According to PBE, marcasite-type OsP2 in Pnnm has a Debye characteristic temperature from elastic data of 547.2 K. At the PBEsol level, Mg3Hg3Zn2Se8 in Cmm2 (on the lattice of Cd3Hg3Zn2Se8) shows a Debye characteristic temperature from elastic data of 199.0 K. At the PBE level, Hg2ZnTe3 in C2 shows a Debye characteristic temperature from elastic data of 124.3 K. At the PBEsol level, Li2BiNbO6 in R-3 shows a Debye characteristic temperature from elastic data of 525.4 K. According to PBEsol, Li2TaSbO6 in R-3 has a Debye characteristic temperature from elastic data of 602.7 K. According to PBE, germanium telluride (GeTe) in P6_3/mmc has a Debye characteristic temperature from elastic data of 240.1 K. Experiment gives GeTe (rhombohedral, R3m) a Debye temperature of 215.3 K (ceramic, 300 K, from elastic constants, derived from ultrasonic sound velocities). According to PBE, CsNaPb2F6 in R3 has a Debye characteristic temperature from elastic data of 170.2 K. At the PBEsol level, AsCuS2 in P3m1 shows a Debye characteristic temperature from elastic data of 364.1 K. According to PBE, half-Heusler TiFeSb (remark: doubtful) has a Debye characteristic temperature from elastic data of 361.3 K. According to PBEsol, Ta2Cu in P4/mmm has a Debye characteristic temperature from elastic data of 255.5 K. According to r²SCAN, rubidium trifluoromethoxide (RbCOF3) in P2_1/c has a Debye characteristic temperature from elastic data of 190.8 K. At the r²SCAN level, cobalt aluminide (CoAl) in Pm-3m (fixed IrAl cell) shows a Debye characteristic temperature from elastic data of 451.3 K. Measurements on unstrained CoAl (Pm-3m) find a Debye temperature of 630 K (calorimetric, adiabatic low-temperature calorimetry). According to PET-OMat-S (machine-learned potential), In4Ga4As3Sb5 in Pmm2 has a Debye characteristic temperature from elastic data of 224.8 K. At the PBEsol level, titanium hydride (TiH2) in I4/mmm (fixed ZrH2 cell) shows a Debye characteristic temperature from elastic data of 503.1 K. At the r²SCAN level, Cu2In2SeS3 in C2 shows a Debye characteristic temperature from elastic data of 272.7 K. At the PET-MAD-S 1.6+D3(BJ) (machine-learned potential) level, Ga4PAs2Sb in Cm shows a Debye characteristic temperature from elastic data of 320.9 K.